First-principles data

Compound; Space group; Case; Theory; Result; expt.
PbBiO2F; No. 156; -; HSE; calculated E_g (direct) 3.51 eV; -
GaPO4; C2; -; HSE; calculated E_g (direct) 6.64 eV; GaPO4 (P3121): band gap 7.1 eV
YZnGaO4; No. 160; -; HSE; "calculated E_g (direct) 4.27 eV; density ρ 5.55 g/cm3; E_hull (compound itself excluded from the hull) 42 meV/atom"; -
BaPdS2; Cmcm; -; HSE; calculated E_g (direct) 1.31 eV; -
Be2HfS4; P-3m1; -; HSE; calculated E_g (direct) 2.83 eV; -
CsTl2TaS4; No. 114; -; HSE; calculated E_g (direct) 3.20 eV; -
cotunnite HfO2; No. 62; -; HSE; calculated E_g (direct) 4.97 eV; HfO2 (monoclinic, P21/c): smallest direct gap 5.61 eV (powder, 300 K, diffuse reflectance)
NiMnS2; No. 186; -; HSE; calculated E_g (direct) 2.31 eV; -
BaIn2O2S2; No. 187; -; HSE; calculated E_g (direct) 3.18 eV; -
Co3V3O8; R-3m; -; r²SCAN; calculated E_g (direct) 0.42 eV; -
Ag2HgO2; No. 15; no spin; r²SCAN+rVV10; calculated E_g (direct) 0.30 eV; -
BaSrTiO4; No. 12; -; HSE; calculated E_g (direct) 5.58 eV; -